Ta3Mo5 (space group Imm2), external pressure of 8 GPa | DFT (r2SCAN) | lattice constant a: 3.168 Å | lattice constant b: 4.473 Å | lattice constant c: 17.95 Å | density: 13.35 g/cm³ | mean distance to the nearest neighbour: 2.709 Å | shortest distance from Ta to its first shell of neighbours: 2.695 Å
ZrSi3C4 (space group Amm2), using the TiSi3C4 cell parameters | DFT-PBEsol | bulk modulus: 243 GPa
Fe3Pt2PdNi6 (space group Pmm2), external pressure of 5 GPa | hybrid DFT (HSE06) | calculated band gap: 0.00 eV
Al4InP2Sb3 (space group Imm2), +1.5% [001] uniaxial strain, lateral dimensions fixed | hybrid DFT (HSE06) | calculated band gap: 1.38 eV
W2ZnC (space group R-3m) | DFT (r2SCAN) | volume: 13.0 Å³ per atom
Tl2O, freestanding sheet | WC | electron affinity: 4.18 eV
Cd3SnS2Se2 (space group Pmm2) | MACE-MPA-0 (machine-learned potential) | lowest optical phonon at the zone centre (negative if imaginary): -45.56 cm⁻¹
MgZn2Cl6 (space group C2/m), using the MgMn2Cl6 cell parameters | DFT (r2SCAN) | calculated band gap: 4.90 eV
Hf8Pt (space group I4/mmm) | SCAN+rVV10 | density of states within about 0.2 eV of the Fermi level: 1.389 states/eV per atom
Sr6SbP5 (space group P31m) | hybrid DFT (HSE06) | calculated band gap: 0.98 eV
Ba2LuRuO6 (space group Fm-3m), initial symmetry P-1 | hybrid DFT (HSE06) (remark: not the ground state) | formation energy: -2.60 eV per atom
SbAl2NAs2 (space group Imm2), using the SbGa2NAs2 cell parameters | vdW-DF2 | density of states within about 0.2 eV of the Fermi level: 0.308 states/eV per atom
HgBrI (space group Cmc21) | DFT (r2SCAN) | calculated band gap: 2.70 eV; vs measured: HgBrI (alloy, Cmc21): band gap = 2.7 eV (approximate absorption edge from UV-vis diffuse reflectance)
Cs3CuGe4 (space group Pmmn) | DFT (LDA) (remark: doubtful: it includes the strain energy of another functional's geometry) | formation energy: -0.22 eV per atom
C7H4NiO2S7 (space group C2/c), at 1 GPa | rVV10 | lowest optical phonon at the zone centre (negative if imaginary): 39.07 cm⁻¹
CoPd4Ni2Ag (space group P4mm) | MACE-MPA-0 (machine-learned potential) | volume: 14.2 Å³ per atom